Calculated properties

Pt3Nb (Pm-3m, no. 221), -0.75% uniaxial strain along [001] by r2SCAN+SOC => V/N 15.6 Å^3/atom [lab value: unstrained Pt3Nb (P21/m): volume = 15.35 Å³/atom (diffraction)]
PtPd5 (P-62m, no. 189) by r²SCAN => V/N 15.0 Å^3/atom
ordered HfIrCoIn0.5Ga0.5 (P-4m2, no. 115), -1% biaxial strain in the (001) plane by r²SCAN => V/N 15.3 Å^3/atom
La2Sc4As2S (Cm) by r²SCAN => V/N 24.2 Å^3/atom
C3H6Te (P21/c, no. 14) by r2SCAN+D3(BJ) => V/N 11.1 Å^3/atom
YAu2Al2 (I4/mmm) by GGA-PBEsol => V/N 19.3 Å^3/atom
Sn2In4AgLiSr2 (Amm2, no. 38) by HSE03 => V/N 27.2 Å^3/atom
SrTl2P2 (P63/mmc) by GGA-PBEsol => V/N 27.1 Å^3/atom
NbBi2LiO6 (R3, no. 146), R3 order with 71% unlike pairs by GGA-PBEsol (remark: doubtful: a label or description may not fit the structure that was computed) => V/N 13.1 Å^3/atom
CaRh3Sn2 (P6/mmm) by GGA-PBEsol => V/N 19.4 Å^3/atom
CuIrS4 (Cmmm, no. 65) by GGA-PBEsol => V/N 17.3 Å^3/atom
Sn2FeRhSr2 (P-4m2, no. 115) by SevenNet-0 (machine-learned potential) (remark: not the ground state) => V/N 25.9 Å^3/atom